Within DFT (PBEsol), SiP2O7 (silicon pyrophosphate) (space group #176) (+2% biaxial strain in the (0001) plane) is found to have an average electron effective mass of 0.54 mₑ.
ZrV3Si8 (space group C222) was studied in DFT (PBEsol), where its volume per atom equals 13.4 Å3/atom.
K2RbBiCl6 (space group Fm-3m) (at 1.5 GPa) was studied in DFT (PBEsol), where its volume per atom equals 34.3 Å3/atom.
Rb3As5O9 (space group #157) was studied in SevenNet-l3i5 (machine-learned potential) (remark: without LO-TO splitting), where its top zone-centre optical mode equals 803 cm-1.
NiCu5Al2 (space group #166) was studied in WC, where its DOS within ~0.2 eV of EF equals 0.315 states/eV per atom.
Within Stillinger-Weber (force field), ordered CdS0.5Se0.5 (space group #160) (-2% biaxial strain in the (0001) plane) is found to have a min. optical phonon freq. at Γ (imag. as negative) of 85.21 cm-1.
dhcp lanthanum (space group #194) (started as P63/mmc) was studied in DFT (PBE) (remark: doubtful: it includes the strain energy of another functional's geometry), where its ΔE vs. BCC equals -132.3 meV per atom.
Within DFT (PBE), half-Heusler TaFeSb (+1.5% uniaxial strain along [110]) is found to have a strain-induced change in total energy of 2.547 meV per atom and a uniaxial normal stress (compression negative) of 3.152 GPa.
Within DFT (PBEsol), Al2BN3 (space group P63mc) (at 4 GPa) is found to have a volume per atom of 8.8 Å3/atom.
CsKPtF6 (space group #216) was studied in DFT (PBEsol), where its volume per atom equals 18.4 Å3/atom.
MgIn2TiS6 (space group R3) was studied in PET-OMat-S (machine-learned potential), where its volume per atom equals 21.2 Å3/atom.
Within DFT (PBEsol), Li2CdZnF6 (space group R3) (+2.4% uniaxial strain along [11-20], other dimensions held) is found to have a nearest-neighbor distance averaged over all atoms of 1.986 Å, a shortest Zn–X distance (X in the first shell) of 2.013 Å and a first-shell Zn bond distance (max.) of 2.099 Å.
1T-hafnium disulfide (+2% uniaxial strain along [1-100], other dimensions held) was studied in PBE+D3(BJ), where its direction-averaged hole mass mh (harmonic mean) equals 0.682 mₑ, its strain-induced change in total energy equals 3.763 meV per atom and its uniaxial normal stress (compression negative) equals 2.756 GPa.
Within PBE+D3(BJ), ordered W0.5Mo0.5Se2 (space group #51) (-0.5% biaxial strain in the (001) plane) (remark: doubtful) is found to have a static dielectric constant κ of 14.1.
Within HSE06@PBE, ordered Mg0.25Zn0.75O (space group #156) (+3% biaxial strain in the (0001) plane) is found to have a calculated VBM–CBM gap of 2.78 eV. Measurements on Mg0.25Zn0.75O (alloy, P63mc) find a band gap of 3.83 eV (film, optical absorption).
Within DFT (PBE), Nb3Mn4RuC2 (space group #127) is found to have a lattice parameter a of 9.046 Å and a c-axis lattice parameter of 2.924 Å.